Calculated properties

Within r²SCAN, SnCuSb2 (I-42d) (-0.75% equibiaxial strain in (001)) is found to have a perpendicular strain ε⊥ along the (001) normal of 1.128 %.
Within BEEF-vdW, AlGa7P4As4 (R3m) is found to have a theoretical minimum direct energy gap of 1.108 eV.
LaCoH6 (R-3m) was studied in GGA-PBEsol (remark: doubtful), where its orientationally averaged effective hole mass (harmonic average) equals 4.434 m₀.
NiCoFeMn (I-4m2) was studied in GGA-PBEsol, where its mean atomic volume equals 10.4 Å^3/atom.
In experiments on C8H8N18O8 (P-1), a = 7.539, b = 7.872, c = 7.974 Å (single crystal, 85 K, single-crystal X-ray diffraction, on the paper's own axes). Within HSE06+D3, C8H8N18O8 (P-1) is found to have an a-axis lattice constant of 7.619 angstrom, a cell parameter along the b axis of 8.016 angstrom, a c-axis lattice parameter of 7.877 angstrom, a calculated density of 1.841 g/cm^3, an average nearest-neighbour interatomic distance of 1.191 angstrom and a shortest bond length from O to its first coordination sphere of 1.217 angstrom.
SnLaSr2O (P4/mmm) was studied in r²SCAN, where its lowest zone-center optical phonon frequency (negative if imaginary) equals 87.10 cm-1.
Within GGA-PBEsol, In2Ni3Se2 shandite (+1% equibiaxial strain in (0001)) is found to have a DOS near EF (about ±0.2 eV) of 0.550 states/eV per atom, a total energy per atom referenced to zero strain of 1.482 meV per atom and an average in-plane stress (tensile positive) of 1.459 GPa.
Au3Ag2MgCa (C2) was studied in MACE-MPA-0 (machine-learned potential), where its B0 equals 74 GPa.
Within GGA-PBEsol, Co5Pd4Ni (P3m1) (-2% uniaxial strain along [1-100]) (remark: doubtful) is found to have a DOS near EF (about ±0.2 eV) of 0.993 states/eV per atom, a spin polarization ratio near the Fermi energy of -66.28 % and a total energy per atom referenced to zero strain of 4.142 meV per atom.
Within GGA-PBEsol, GaAuSr2 (R3m) is found to have a DOS near EF (about ±0.2 eV) of 0.698 states/eV per atom and an average Fermi velocity of 3.829 10⁵ m/s.
CdPb3Se4 (Amm2) (at 1 GPa) was studied in r²SCAN+rVV10, where its median ħω of optical transitions equals 3.076 eV.
PtTi3O (Pm-3m) was studied in GGA-PBEsol (remark: without LO-TO splitting), where its top zone-centre optical mode equals 638 cm-1.
Within r²SCAN, MnIr3Al2 (P-3m1) (spins parallel) is found to have a net magnetization of 0.72 μB per atom.
Within mBEEF, PbGaPt2Mg4 (P-6m2) (using the Mg4Pt2GaGe cell parameters) is found to have a theoretical bandgap energy of 0.00 eV.
AlSc4AgSe8 (P-42m) (ε_[100] = +1.2%, uniaxial) was studied in SevenNet-l3i5 (machine-learned potential), where its total energy per atom referenced to zero strain equals 0.215 meV per atom and its σ (uniaxial, tension positive) equals 0.196 GPa.
ZrSPo (Pnma) was studied in PET-MAD-S 1.6+D3(BJ) (machine-learned potential), where its enthalpy of formation equals -1.28 eV atom⁻¹.
Within r²SCAN, IrSr2O4 (P2/m) is found to have a calculated density of 6.085 g/cm^3, an average nearest-neighbour interatomic distance of 2.149 angstrom, an a-axis lattice constant of 5.906 angstrom, a cell parameter along the b axis of 3.336 angstrom, a c-axis lattice parameter of 5.976 angstrom and an interaxial angle β in the conventional cell of 90.30 deg.
Within GAM, Ni3Mo (Pmmm) is found to have a lowest zone-center optical phonon frequency (negative if imaginary) of 115.0 cm-1.
Within MS-PBEl, Ru (Im-3m) is found to have a DOS near EF (about ±0.2 eV) of 1.802 states/eV per atom, an average Fermi velocity of 3.916 10⁵ m/s and an energy relative to the face-centred cubic (fcc) structure of 554.8 meV per atom.
AuNiBa6 (P-31c) (using the Ba6NiCu cell parameters) was studied in PET-OMat-S (machine-learned potential), where its shear modulus (VRH average) equals 7.24 GPa, its Hill-averaged Young's modulus equals 18.40 GPa, its elastic stiffness coefficient c11 equals 23.41 GPa, its elastic stiffness coefficient c12 equals 9.59 GPa, its elastic stiffness coefficient c13 equals 7.52 GPa and its elastic stiffness coefficient c33 equals 24.40 GPa.
Within r²SCAN+D3(BJ), InYCl6 (C2/c) (remark: doubtful: it includes the strain energy of another functional's geometry) is found to have an enthalpy of formation of -2.04 eV atom⁻¹.
Bi3SbTe6 (R-3m) (at 6 GPa) was studied in r²SCAN+rVV10, where its mean atomic volume equals 30.5 Å^3/atom.
Within HSE, InCoRe (I4mm) (using the MnCoIn cell parameters) is found to have a theoretical bandgap energy of 0.00 eV.
Within SOGGA11, CuAuSe (Cmcm) is found to have an enthalpy of formation of 0.00 eV atom⁻¹.